First-principles data

CaIrO3 (space group Pnma); DFT-r2SCAN; cell volume per atom: 11.4 Å³/atom [expt.: CaIrO3 (Cmcm): volume 11.34 Å³/atom (diffraction)]